La4SeS3F4 in Fmm2, orthorhombic / GGA-PBEsol / polycrystalline longitudinal sound velocity 5.143 km s⁻¹ / transverse sound velocity vt of the polycrystalline aggregate 2.746 km s⁻¹ / Debye temperature from elastic constants 338.7 K
Rb5KO2Te in P4/mmm, tetragonal / HISS / bulk modulus 18 GPa
Cs2PbCl2At2 in I4/mmm, tetragonal, uniaxial strain ∥ [110]: -1% / HSE / calculated direct band gap 3.075 eV
RbAu2PSe4 in I222, orthorhombic / r²SCAN / mean atomic volume 29.7 Å^3/atom
Hg2Zn3S5 in R3m, +2% uniaxial strain along [11-20], other dimensions held / PBE0 / calculated energy gap 2.18 eV
NaSnAs in P3m1, trigonal / GGA-PBEsol / bulk modulus 29 GPa
B1 hafnium(IV) carbide, biaxially strained by +1% in the (111) plane / PET-OMAD-S (machine-learned potential) / minimum optical phonon frequency ω_min at the Γ point (imaginary modes negative) 378.6 cm-1
VRu in P4/mmm, tetragonal / GGA-PBEsol / mean atomic volume 13.1 Å^3/atom; vs measured: volume = 13.54 Å³/atom (diffraction)